Computed values

Task: estimate the r²SCAN+rVV10 result for As<sub>3</sub>I<sub>5</sub>In<sub>2</sub>Zn<sub>4</sub> (Amm2).
Answer: computed E<sub>gap</sub> 1.54 eV

Task: estimate the r²SCAN+U+rVV10 result for Cu<sub>2</sub>O<sub>3</sub>Pb (Pmmn) (remark: without LO-TO splitting).
Answer: top zone-centre optical mode 614 cm-1

Task: estimate the GGA-PBEsol result for Al<sub>2</sub>LaZn<sub>2</sub> (I4/mmm).
Answer: resistivity of a square wire of width 8 nm at room temperature 32.4 uOhm cm

Task: estimate the r²SCAN result for Al<sub>3</sub>Fe<sub>6</sub>MnV<sub>2</sub>(100) surface (Immm).
Answer: surface energy 2.52 J/m²

Task: estimate the r²SCAN+D4 result for Hg<sub>2</sub>Se(100) surface (Cmcm).
Answer: valence band maximum below the vacuum level 5.69 eV

Q: What does r²SCAN give for Pt2MoO4 (C2/c)?
A: The shear modulus G is 65 GPa and the elastic modulus is 168 GPa.

Q: What does an optimally tuned hybrid (PBE-based) give for O<sub>12</sub>PbSn<sub>5</sub> (Cmmm)?
A: The tuned short-range Hartree–Fock exchange fraction is 25.3 % and the Wannier spread Ω of the orbital used for tuning is 0.88 Å².

Task: estimate the HSE06 result for cubic OSZr.
Answer: computed E<sub>gap</sub> 3.54 eV

Task: estimate the r²SCAN+rVV10 result for HgMo<sub>3</sub>Se<sub>6</sub> (P-3m1).
Answer: mean atomic volume 21.3 Å³/atom

Task: estimate the strained cells' stresses (r²SCAN+rVV10) result for GaInTe<sub>4</sub>Tl<sub>2</sub> (P4/nbm) (temperature: 600, carriers: electrons, doping: 19).
Answer: input longitudinal modulus for the AMSET calculation 49 GPa

As measured, CdTe (F-43m) has a highest zone-centre phonon of 141 cm⁻¹ (Raman scattering).
Q: What does r²SCAN+rVV10, harmonic give for rock-salt CdTe (element: Te)?
A: The lowest optical phonon frequency ω<sub>opt</sub>(Γ) in r2SCAN (< 0 if imaginary) is 78 cm-1, the r2SCAN maximum zone-center phonon frequency without the nonanalytic correction is 78 cm-1, the lowest cell-doubling phonon frequency (r2SCAN, negative if imaginary) is -24 cm-1, the frequency of the leading phonon instability in r²SCAN (negative, 0 if no mode is unstable) is -24 cm-1 and the maximum phonon frequency (r2SCAN) is 130 cm-1.

Q: What does r²SCAN give for Ge<sub>3</sub>O<sub>12</sub>SiSn<sub>2</sub>(110) surface (Cmm2)?
A: The surface energy is 1.15 J/m².

Task: estimate the r²SCAN+rVV10 result for HgSe<sub>2</sub>Ta (P-6m2) (remark: the magnetic order is undecided).
Answer: maximum on-site magnetic moment 0.35 μB, saturation magnetisation μ_0M_s 0.09 T, Fermi-level spin polarization magnitude 28 % and energy advantage of parallel spin alignment over the best alternative arrangement 2 meV per magnetic atom

Q: What does r²SCAN+rVV10, harmonic give for GeSc<sub>2</sub>Te (R-3m) (element: Ge)?
A: The one-dimensional root-mean-square displacement of germanium at 298 K from dispersion-corrected r2SCAN is 0.078 Å.

Q: What does r²SCAN+D4 give for FMoN (P6<sub>3</sub>mc)?
A: The formation enthalpy is -1.00 eV per atom.

Q: What does r²SCAN+rVV10 give for Cd<sub>2</sub>HgMgS<sub>4</sub> (I-42m)?
A: The formation enthalpy is -0.85 eV per atom.